{"compound": "magnesium cadmium telluride MgCd5Te6", "space_group": "C222, #21", "system": "+1.5% [010]/[001] shear strain", "method": "DD-r2SCANH", "calculated smallest direct gap [eV]": 2.135}
{"compound": "Ra2ZnTeO6", "space_group": "Fm-3m, #225", "method": "DFT-r2SCAN", "calculated smallest direct gap [eV]": 1.185}
{"compound": "ordered Hg0.25Cd0.75Se0.75Te0.25", "space_group": "P3m1, #156", "system": "with the lattice vectors of HgZn3Se3Te", "method": "mTASK", "calculated smallest direct gap [eV]": 1.070}
{"compound": "GaSc3InN5", "space_group": "Imm2", "method": "rev-vdW-DF2", "calculated smallest direct gap [eV]": 1.137}
{"compound": "ceria (CeO2)", "space_group": "Fm-3m, #225", "method": "DFT-HSE06", "calculated smallest direct gap [eV]": 3.652, "observed": "smallest direct gap 3.27 eV (cubic fluorite, powder, UV-vis absorption)"}
{"compound": "Cd5S2Te3", "space_group": "I-4m2", "method": "DFT-PBEsol", "calculated smallest direct gap [eV]": 0.516}
{"compound": "rhombohedral LaGaO3", "space_group": "R-3c", "system": "+2.4% biaxial strain in the (0001) plane", "method": "WC", "calculated smallest direct gap [eV]": 3.048, "observed": "unstrained LaGaO3 (orthorhombic perovskite, Pnma): band gap 4.4 eV"}
{"compound": "ZnGeN2", "space_group": "P63/mmc, #194", "method": "DFT-HSE06", "remark": "doubtful", "calculated smallest direct gap [eV]": 0.575, "observed": "ZnGeN2 (Pna21): band gap 3.4 eV (photoluminescence)"}